* triclinic FeZr11Sn4O32 (P1): r²SCAN shear modulus G 82 GPa, Young's modulus of elasticity 216 GPa
* NaNdTiO4 (P-421m): r²SCAN shear modulus G 50 GPa, Young's modulus of elasticity 131 GPa
* VMo4Si3 (I4/mcm): r²SCAN bulk modulus K 250 GPa
* V2WO8 (Cm): the study of doping limits (r2SCAN, against HSE06's band edges) p-type Fermi-level pinning energy above the valence-band maximum 2.14 eV
* trigonal Nb2C (P-3m1), sulfur interstitial: r²SCAN (remark: with one C atom pushed out of its site) volume change on inserting one S atom 11.9 Å3
* Y3O4Cl (Cmcm): r²SCAN bulk modulus K 111 GPa
* orthorhombic SrAuGa(112) surface (Imm2): r2SCAN+rVV10 specific surface energy 1.0 J/m2
* monoclinic ordered Hf0.5Zr2.5C2(001) surface (C2/m): r²SCAN specific surface energy 2.0 J/m2
* KSbSe2 (P-1), (10-1) surface: r2SCAN+rVV10 specific surface energy 0.3 J/m2
* MnNi3Ge2 (P63/mmc), (0001) surface: r²SCAN specific surface energy 1.3 J/m2
* hexagonal LaGaBi2 (P6/mmm): r2SCAN+rVV10 bulk modulus K 59 GPa
* tetragonal Hf4CoBi2 (I4/mcm): r²SCAN crystal elongation from the Wulff construction 1.79, Wulff shape flatness 1, fraction of the Wulff shape covered by the predominant {hkl} family 64 %, weighted surface energy γ̄ (Wulff shape) 1.03 J/m2, formation energy of a 5-nanometer particle -0.123 eV per atom, Wulff shape sphericity Ψ 0.86
* ZrTiO4 (P21212), interstitial Ni: the study of a defect (r2SCAN, against HSE06's band edges) energy of formation of the defect with the Fermi energy at the gap centre, in the growth limit that favours it -1.09 eV, interstitial incorporation energy of nickel from its elemental phase, with the Fermi level at the centre of the band gap -1.09 eV
* orthorhombic UWC2(012) surface (Pnma): r²SCAN specific surface energy 2.5 J/m2
* trigonal Gd2O2Se (P-3m1): r²SCAN bulk modulus K 113 GPa
* rhombohedral NdThCo4 (R3m): r²SCAN volume per atom 16 Å³ per atom
* Sc2InTe4 (Cmcm): r²SCAN crystallographic density D_x 5.69 g/cc, formation energy ΔE_cp relative to the most competing phases 100 meV/atom, cohesive energy (E_coh) 3.86 eV per atom, electronic density of states at the Fermi level N(E_F) 0.18 per eV per atom
* tetragonal BaGa3Sn (I4mm): r2SCAN+rVV10 net magnetization 0.0 μ_B/atom
* corundum (Al2O3): G0W0 from r2SCAN calculated E_g (G0W0) 9.70 eV [experimental value: band gap 9.0 eV (sapphire, 300 K)]
* tetragonal Zn4BeS5 (I-4m2): r2SCAN+rVV10 net magnetization 0.0 μ_B/atom
* triclinic Be8PbSn7As12P4 (P1): r2SCANh calculated energy gap including spin-orbit interaction 0.92 eV, crystallographic density D_x 5.12 g/cc, formation energy ΔE_cp relative to the most competing phases 24 meV/atom
* ZnBeTe2 (I-42d), neutral Te vacancy, Te-rich: r2SCAN+rVV10 formation enthalpy 3.6 eV
* orthorhombic Ge2Te2S (Fdd2): r2SCAN+rVV10 crystallographic density D_x 4.55 g/cc, formation energy ΔE_cp relative to the most competing phases 16 meV/atom, cohesive energy (E_coh) 3.39 eV per atom
* rhombohedral Zr4BN3(01-18) surface (R-3m): r²SCAN (remark: on (01−18), next to B and Zr) energy barrier for dissociating gaseous H2 on the surface (r²SCAN) 0.055 eV, kinetic barrier to dissociation of surface-bound H2 with the r2SCAN meta-GGA 0.26 eV, E_TS for H2 dissociation in r2SCAN 0.06 eV, adsorption energy ΔE_ads of H2 dissociated into neighboring fragments, calculated with r2SCAN -0.99 eV
* rhombohedral ErMo6S8(11-20) surface (R-3): r²SCAN r2SCAN molecular adsorption energy of CO2 -0.42 eV
* rhombohedral YNi6Ge4(10-17) surface (R-3m): r²SCAN specific surface energy 1.1 J/m2
* trigonal LiNbO3: r2SCAN+rVV10, at 300 K with vibrations V(300 K) from r2SCAN with phonon contributions 10.63 Å³ per atom [experimental value: volume 10.62 Å³/atom (293 K, diffraction)]
* rhombohedral V5Al2C3 (R-3m): r²SCAN crystallographic density D_x 5.09 g/cc, formation energy ΔE_cp relative to the most competing phases 3 meV/atom, cohesive energy (E_coh) 5.93 eV per atom, electronic density of states at the Fermi level N(E_F) 0.50 per eV per atom
* rhombohedral Ni3TeO6 (R3): r2SCAN+U calculated E_g 2.4 eV [experimental value: optical gap 2.6 eV (roughly, the onset of strong interband transitions, at 4.2 and 300 K, from optical transmittance, on a single crystal)]
* fluorite-type NbH2(111) surface (Fm-3m): r²SCAN specific surface energy 1.2 J/m2
* monoclinic CrZr24W7N48 (Cm): r²SCAN crystallographic density D_x 7.01 g/cc, formation energy ΔE_cp relative to the most competing phases 12 meV/atom, cohesive energy (E_coh) 6.72 eV per atom
* hexagonal NbMoSe4 (P-6m2): r2SCAN+rVV10 maximum local magnetic moment 0.47 Bohr magnetons, saturation magnetization 0.00 T, absolute spin polarisation at the Fermi level 0.00 %, FM stabilisation energy against the most favourable competing order -16 meV per magnetic atom